| Crystal | Symmetry | System | Method | Remark | Result | measured |
|---|---|---|---|---|---|---|
| Cs3As | P63cm | on the r2SCAN+rVV10 structure | r2SCANh | - | computed minimum direct energy gap 0.85 eV | - |
| antifluorite sodium oxide | - | on the r2SCAN structure | RPA | - | energy of cohesion 2.92 eV atom⁻¹ | cohesive energy = 3.03 eV per atom (heats of formation) |
| Na2SrGeS4 | R3c | - | MS2 | - | lattice constant a 23.603 Å; lattice parameter c 6.930 Å | a = 23.543, c = 6.946 Å (296 K, diffraction) |
| lithium fluoride | - | - | HSEsol | - | elastic stiffness coefficient c33 138 GPa; elastic stiffness coefficient c44 67.6 GPa; elastic stiffness coefficient c66 67.6 GPa | C44 = 62.8 GPa (single crystal, 300 K, adiabatic) |
| strontium azide | Fddd | - | revPBE+D3 | - | clamped-ion dielectric permittivity ε(∞) 2.89 | - |
| rutile nickel fluoride | - | - | r2SCAN+D3 | - | elastic stiffness coefficient c33 226 GPa; elastic stiffness coefficient c44 44.5 GPa; elastic stiffness coefficient c66 106 GPa | C33 = 220.8 GPa (300 K, ultrasonic pulse superposition), C44 = 46.5 GPa (300 K, ultrasonic pulse superposition), C66 = 99.4 GPa (300 K, ultrasonic pulse superposition) |
| diopside (calcium magnesium metasilicate) | C2/c | - | r2SCAN+rVV10 | - | volume 11 Å³/atom | volume = 10.96 Å³/atom (297 K, diffraction) |
| rock-salt lithium chloride | Fm-3m | - | r2SCAN+D3 | - | clamped-ion dielectric permittivity ε(∞) 2.87 | electronic permittivity = 2.7 (table mostly at 300 K) |
| tetragonal zircon bismuth vanadate | - | - | r2SCAN, Reuss's bound, as under hydrostatic pressure | - | compression modulus 121 GPa | BiVO4 (C2/c): bulk modulus = 150 GPa |
| delafossite cuprous ferrite | - | - | r2SCANh | - | heat of formation -1.3 eV atom⁻¹ | formation enthalpy = -512.9 kJ/mol (298 K) |
| NaCl-type potassium bromide | - | - | B3LYP | without LO-TO splitting | highest optical phonon frequency at Γ 99 cm-1 | KBr (Fm-3m): highest zone-centre phonon = 115 cm⁻¹ (film, far-infrared transmission) |
| Li2In2SiSe6 | Cc | - | vdW-DF2 | - | lattice constant a 13.178 Å; unit-cell parameter b 7.609 Å; lattice parameter c 13.148 Å; β 110.14 deg | a = 12.621, b = 7.379, c = 12.58 Å (single crystal, 296 K, single-crystal diffraction, on the paper's own axes) |
| Cs2AgVS4 | Fddd | - | vdW-DF2 | - | lattice constant a 6.083 Å; unit-cell parameter b 14.328 Å; lattice parameter c 24.752 Å | a = 5.846, b = 13.943, c = 24.241 Å (diffraction, on the paper's own axes) |
| 9R-BaRuO3 | R-3m | - | AM05 | - | spin moment of ruthenium 0.00 Bohr magnetons | - |
| CsCl-type TiFe | - | - | B3LYP | - | spin moment of titanium 0.00 Bohr magnetons; spin moment of iron 0.00 Bohr magnetons | - |
| fluorite CdF2 | Fm-3m | - | optB88-vdW | - | lattice constant a 5.433 Å | a = 5.39 Å (cF12) |